DFT results

ZrGeSi4N8 (I-4)
functional: BEEF-vdW
cell volume per atom: 11 Å^3/atom

rubidium molybdenum tungsten chloride Rb2MoWCl12 (R-3m), +1.5% equibiaxial strain in (0001)
functional: PBEsol
remark: doubtful: the average over energy may be far from the value at the Fermi level itself, and can even change the other way
electronic density of states near the Fermi level (within about 0.4 eV): 0.547 states/eV per atom

Co2NiIr2Al5 intermetallic (P1), P1-type ordering
functional: MACE-MPA-0 (machine-learned potential)
cell volume per atom: 13 Å^3/atom

lanthanum gold oxide La3AuO6 (P2/m)
functional: HSE06
calculated energy gap: 3.3 eV

CaRu2BPb2 (P4/mmm)
functional: PET-OMAD-S (machine-learned potential)
elastic stiffness constant C44: 18.80 GPa
Hill-averaged Poisson ratio: 0.313
longitudinal wave velocity of the polycrystalline aggregate: 3.985 km s⁻¹
transverse wave speed c_T in a polycrystalline solid: 2.078 km s⁻¹
Debye characteristic temperature from elastic data: 258.5 K

CmO2 (Fm-3m), -1.5% biaxial strain in the (111) plane
functional: EV93
net spin moment: 2.0 Bohr magnetons per atom

LaY3Co2In2 intermetallic (Cm)
functional: r2SCAN
cell parameter a: 14.99 Å
cell length b: 3.725 Å
lattice constant c: 7.068 Å
ρ: 6.345 g/cm³
mean nearest-neighbour (NN) spacing: 2.637 Å
∠(a, c) of the conventional cell: 92.57 degrees

Mn3Ge (P63/mmc), +1.6% uniaxial strain along [1-100]
functional: PBEsol
cell volume per atom: 12 Å^3/atom

C10H4Br2N4S4 (P21/c), at 3 GPa
functional: rVV10
cell volume per atom: 13 Å^3/atom
measured: C10H4Br2N4S4 (P21/c) at ambient pressure: volume 15.41 Å³/atom (296 K, diffraction)

InAl3As4 (Pmm2)
functional: HSE06
cell parameter a: 4.082 Å
cell length b: 8.174 Å
lattice constant c: 5.778 Å
ρ: 4.267 g/cm³
mean nearest-neighbour (NN) spacing: 2.476 Å

C7H5NO5 (P-1), +0.8% biaxial strain in the (100) plane
functional: PET-OMat-S+D3(BJ) (machine-learned potential)
strain energy per atom: 0.058 meV/atom
mean in-plane normal stress in the tension-positive convention: 0.152 GPa

tribromofluoromethane (Pnma), at 6 GPa
functional: TASK
harmonic mean of the directional hole effective masses: 1.705 m₀

Zr2FeCo intermetallic (P4/mmm)
functional: EAM (force field)
Hill shear modulus: 49.44 GPa
Young's modulus E in the Hill approximation: 132.6 GPa
elastic stiffness constant C11: 168.3 GPa
elastic stiffness constant C12: 123.8 GPa
elastic stiffness constant C13: 123.8 GPa
elastic stiffness constant C33: 168.8 GPa

lanthanum tin silver nitride LaSnAgN (Cmcm)
functional: r2SCAN
cell volume per atom: 20 Å^3/atom

EuNiGa6 (P4/mmm)
functional: HSE06
remark: without LO-TO splitting
highest Γ-point phonon frequency: 263 cm⁻¹

AuCu7 (Fm-3m)
functional: MACE-MPA-0 (machine-learned potential)
formation enthalpy: 0.0 eV per atom

UPtGa intermetallic (P-62m)
functional: GAM
electronic density of states near the Fermi level (within about 0.2 eV): 1.759 states/eV per atom
electron spin polarization in an energy window around E_F: 67.96 %
highest spin magnetic moment among all atomic sites: 2.595 μB

strontium magnesium fluoride SrMg2F6 (C2/m)
functional: r2SCAN
cell volume per atom: 14 Å^3/atom

Be8HfTa3 intermetallic (Fmmm)
functional: PBEsol
cell volume per atom: 12 Å^3/atom

Rh3Zn2In (P4/mmm)
functional: r2SCAN
cell parameter a: 3.069 Å
lattice constant c: 9.127 Å
ρ: 10.71 g/cm³
mean nearest-neighbour (NN) spacing: 2.629 Å

ordered In0.5Ga0.5P (Cmmm)
functional: HSE06
electronic density of states near the Fermi level (within about 0.2 eV): 0.310 states/eV per atom

SbN2F5 (Immm)
functional: HSE06+D3
remark: doubtful: two programs disagree under rev-vdW-DF2
cell volume per atom: 18 Å^3/atom

cesium calcium copper sulfide Cs2CaCu2S4 (C2/m)
functional: r2SCAN
Debye characteristic temperature from elastic data: 235.1 K

lithium bismuth sulfide LiBiS (P21/m)
functional: vdW-DF2
Hill shear modulus: 12.07 GPa
Young's modulus E in the Hill approximation: 30.61 GPa
Hill-averaged Poisson ratio: 0.268
longitudinal wave velocity of the polycrystalline aggregate: 2.760 km s⁻¹
transverse wave speed c_T in a polycrystalline solid: 1.554 km s⁻¹
Debye characteristic temperature from elastic data: 170.6 K

Zn2Pd6B (Fm-3m)
functional: WC
electronic density of states near the Fermi level (within about 0.2 eV): 0.530 states/eV per atom

Ta2IrAl5 (C2/m), +3.6% uniaxial strain along [010]
functional: PBEsol
cell volume per atom: 16 Å^3/atom

Ru2FeAl intermetallic (Fm-3m), (110) biaxial strain, ε_∥ = +1.6%, ε_⊥ = 0
functional: PBEsol
remark: not the ground state
net spin moment: 0.8 Bohr magnetons per atom

CdGePBi (I212121)
functional: PBEsol+D3(BJ)
remark: doubtful: it includes the strain energy of another functional's geometry
formation enthalpy: 0.2 eV per atom

Ti2Re2S7Se (P3m1), at 2 GPa
functional: r2SCAN+D3(BJ)
calculated energy gap: 0.0 eV

cobalt platinum nickel silicide CoPtNi2Si4 (Fmm2), I4mm-ordered, unlike-pair fraction 100%
functional: PBEsol
remark: doubtful: it relaxed to a cell whose proportions differ from the given one's by over 8%
cell volume per atom: 12 Å^3/atom

lanthanum nickel antimonide La2NiSb (Pnma)
functional: SevenNet-0 (machine-learned potential)
bulk modulus K: 56 GPa

Ag12AuIn3 (P4/mmm)
functional: r2SCAN
formation enthalpy: 0.0 eV per atom